[HSE06 hybrid DFT] ordered In₀.₂₅Al₀.₇₅N (P3m1, trigonal), 16 GPa: calculated minimum direct band gap = 2.770 eV
[r2SCAN meta-GGA] Ge₅SnS₄Se₂ (P3̄m1, trigonal): frequency of the lowest Γ-point optical mode (negative values denote imaginary frequencies) = -129.5 cm⁻¹
[rMS-RPBEl] Pt₂NiCuAl₂ (R3m, rhombohedral): mean density of states in a window of roughly ±0.2 eV centred on EF = 0.528 states/eV per atom
[HSEsol+SOC] Ca₂AuIn₃ (Cm, monoclinic): mean density of states in a window of roughly ±0.2 eV centred on EF = 0.302 states/eV per atom
[SevenNet-l3i5 (machine-learned potential)] Mg₂InRu₃Ir₃Sn₃ (Imm2, orthorhombic): polycrystalline shear wave velocity = 1.492 km/s, Debye temperature from elastic constants = 198.1 K
[Stillinger-Weber (force field)] Cd₄ZnSTe₄ (R3m, rhombohedral), (112̄0) in-plane biaxial strain of -1.5%, no out-of-plane cell relaxation: frequency of the lowest Γ-point optical mode (negative values denote imaginary frequencies) = 32.35 cm⁻¹
[GW (G0W0 from r2SCAN)] PdP₂ (C2/c, monoclinic), -1.6% uniaxial strain parallel to [001]: calculated Eg = 0.68 eV; vs observed: unstrained PdP2 (C2/c): band gap = 0.65 eV
[DFT (PBEsol)] WTi2SiC4 (P3m1): formation energy = 0.06 eV per atom
[DFT (PBEsol)] Li2SiS3 (Cmc21), at 6 GPa: static dielectric constant ε0 = 6.8
[M11] AlBP₂ (Pmn2₁, orthorhombic): calculated minimum direct band gap = 5.582 eV
[r2SCAN meta-GGA] MgTi2W (P4/mmm): cell volume per atom = 17.8 Å³/atom
[HSE06 hybrid DFT] AgCNS (C2/c, monoclinic), 8 GPa: calculated Eg = 2.73 eV; vs observed: AgCNS (C2/c): band gap = 3.4 eV (powder, nanostructure, diffuse reflectance)
[B3LYP] KLi2Sb (R3m): cell volume per atom = 31.2 Å³/atom
[r2SCAN meta-GGA] Ba₃GeS₂O₃ (R3m, rhombohedral): formation energy = -2.29 eV per atom
[optB86b-vdW] CaAg₂ (Imma, orthorhombic): mean density of states in a window of roughly ±0.2 eV centred on EF = 0.369 states/eV per atom
[HSE06+D3(BJ)] NbSn₂PtS₈ (P2/m, monoclinic): formation energy = -0.65 eV per atom
[r2SCAN+D3(BJ)-ATM] CsIrTe₂ (R3̄m, rhombohedral), +1.5% uniaxial strain parallel to [0001] (remark: without LO-TO splitting): highest-frequency Γ mode without LO–TO splitting = 175 cm⁻¹
[MS2] Ca₄Au (Pm3̄m, cubic): formation energy = -0.26 eV per atom
[HSE06 hybrid DFT] GePb₂Te₃ (P3̄m1, trigonal): formation energy = -0.30 eV per atom
[DFT-LDA] CaS₃ (Aea2, orthorhombic): cell volume per atom = 20.4 Å³/atom
[PET-OMAD-S (machine-learned potential)] Cu3SnTe4 (I-42m): formation energy = -0.08 eV per atom
[r2SCAN meta-GGA] HfPdGa (P-6m2): crystal density = 11.56 g/cm3, average distance from each atom to its closest neighbor = 2.667 Å, cell parameter a = 4.369 Å, c-axis length = 3.082 Å, average nearest-neighbor distance at the 3-coordinate Pd site = 2.522 Å
[DFT (PBEsol)] Sn3C5 (P-43m): mean density of states in a window of roughly ±0.4 eV centred on EF = 0.240 states/eV per atom, GH = 87.87 GPa, polycrystalline Young's modulus (Hill) = 224.5 GPa, largest normal-mode wavenumber at the simulation cell's Brillouin-zone center = 680.2 cm⁻¹, alloy formation energy referenced to the Fd3̄m phases of carbon and tin = 1141 meV per atom, Poisson's ratio (Voigt–Reuss–Hill average) = 0.277
[r2SCAN meta-GGA] InAl₂PSb₂ (Cm, monoclinic) (remark: doubtful: a label or description may not fit the structure that was computed): cell parameter a = 7.414 Å, b lattice parameter = 4.283 Å
[r2SCAN meta-GGA] Ca₂Mg₄Te₅S (C2/m, monoclinic): cell volume per atom = 26.8 Å³/atom
[r2SCAN meta-GGA] GaAl₂As₂Sb (I4̄m2, tetragonal), +0.75% uniaxial strain parallel to [100]: cell volume per atom = 25.1 Å³/atom
[DFT-LDA] Ca2PdRh (Fm-3m) (remark: doubtful): Fermi velocity averaged over the Fermi surface = 7.305 10⁵ m/s
[WC] PbGe₅ (Imm2, orthorhombic): mean density of states in a window of roughly ±0.2 eV centred on EF = 0.092 states/eV per atom
[r2SCAN meta-GGA] ScY₃Ag₂ (P4/mmm, tetragonal): crystal density = 5.704 g/cm3, average distance from each atom to its closest neighbor = 3.175 Å, cell parameter a = 3.600 Å, c-axis length = 11.85 Å, average nearest-neighbor distance at the 12-coordinate Sc site = 3.469 Å
[DFT (PBEsol)] NaGaAs (C2/m, monoclinic), biaxial ε∥ = -2%, (001) plane: strain energy per atom = 4.285 meV per atom, ⟨σ∥⟩ (tension positive) = -1.540 GPa
[MACE-MPA-0 (machine-learned potential)] RbRhSe₂ (R3̄m, rhombohedral): cell volume per atom = 24.9 Å³/atom
[r2SCAN meta-GGA] SrLaIr₂P₂ (P3̄m1, trigonal): cell volume per atom = 21.3 Å³/atom